1. Ti2P [P-62m]: DFT (r2SCAN) calculated band gap 0.00 eV
2. NbRuCo [Imma], -1% biaxial strain in the (100) plane: DFT (PBEsol) calculated band gap 0.00 eV
3. PdAuAg6 [P4/mmm], -1.6% biaxial strain in the (001) plane: DFT (LDA) calculated band gap 0.00 eV
4. Hf5SiN8 [R-3m], at 10 GPa: HSE06@PBE calculated band gap 2.15 eV
5. Zn₂GaAl₃O₈ [R3̄m], on the lattice of Zn2InAl3O8: hybrid DFT (HSE06) calculated band gap 4.90 eV
6. AuAlSe2 [P-3m1]: DFT (r2SCAN) calculated band gap 0.00 eV
7. γ-silver(I) iodide, +3% biaxial strain in the (001) plane, other dimensions held: DFT (PBE) calculated band gap 1.32 eV; vs observed: unstrained AgI (zincblende, F-43m): band gap = 2.8 eV
8. TiSSe, freestanding sheet, on the lattice of SnSSe: hybrid DFT (HSE06) calculated band gap 1.12 eV
9. CoNiSi₄ [Fd3̄m]: DFT (r2SCAN) calculated band gap 0.00 eV
10. SiC₅ [P3m1]: HSE06@PBE calculated band gap 2.40 eV
11. AuGaS₂ [P6̄m2]: PBE+D3 calculated band gap 0.00 eV
12. Cd2SSe [P3m1]: PBE0 calculated band gap 2.46 eV
13. NaLaTi2O6 [P4/mmm]: r2SCANh calculated band gap 3.19 eV
14. Hf₃S₄Se₂ [P3̄m1], +2% biaxial strain in the (0001) plane, other dimensions held: hybrid DFT (HSE06) calculated band gap 1.13 eV
15. PbIn2Te4, sheet, on the lattice of PbBi2Te4: DFT (r2SCAN) calculated band gap 0.16 eV
16. GeBiSbS4 [Cm]: PBE0@PBE calculated band gap 0.82 eV
17. Hf₂Zr₂C₃N [R3̄m], +2.4% biaxial strain in the (0001) plane, other dimensions held: DFT (PBEsol) calculated band gap 0.00 eV
18. Ti5NbC3N3 [P3m1]: DFT (r2SCAN) calculated band gap 0.00 eV
19. InGaSe₂ [P6₃mc]: HSE06@PBE calculated band gap 1.06 eV
20. SnSi₃Ge₄ [P3m1], +1% biaxial strain in the (11-20) plane, other dimensions held: GFN1-xTB (tight binding) calculated band gap 0.00 eV
21. TaMo2C3 [P-6m2]: DFT (r2SCAN) calculated band gap 0.00 eV
22. Ba₃SrH₆N₂Se₁₂ [P6̄], at 2 GPa: PBE+D3(BJ) (remark: doubtful: the gap is so narrow that the bands may be crossed or inverted) calculated band gap 0.05 eV
23. KRbInCuCl₆ [F4̄3m]: r2SCANh calculated band gap 0.90 eV
24. HfNbTi₂O₈ [Cmmm]: WC calculated band gap 0.00 eV
25. MgSiN₂ (magnesium silicon nitride) [P3m1]: hybrid DFT (HSE06) calculated band gap 2.76 eV; vs observed: MgSiN2 (wurtzite-type superstructure, orthorhombic, Pna21): band gap = 5.6 eV (powder, X-ray absorption and emission spectroscopy)
26. CrNbO4 [I-4m2], +3% biaxial strain in the (001) plane: DFT (LDA) calculated band gap 0.00 eV; vs observed: unstrained CrNbO4 (alloy, P42/mnm): band gap = 2.39 eV (UV-vis diffuse reflectance)
27. rhombohedral KNbO3 [R3m], at 2 GPa: DFT (LDA) calculated band gap 2.05 eV
28. MoSSe [P3̄m1]: PBE+D3(BJ) calculated band gap 0.57 eV; vs observed: MoSSe (P3m1): optical gap = 1.68 eV (film, 1 layer, photoluminescence)
29. CoNi₃Ge₂Si₂ [Pm], -0.8% biaxial strain in the (010) plane: DFT (LDA) calculated band gap 0.00 eV
30. Zn5S3Se2 [R3m]: PBEsol+D3(BJ) calculated band gap 1.82 eV
31. Na₂Ba₆BiSbO₁₂ [R3̄]: PBE0@PBE calculated band gap 4.64 eV
32. ZnGeCSe [I2₁2₁2₁], +3% biaxial strain in the (100) plane: DFT (r2SCAN) calculated band gap 0.47 eV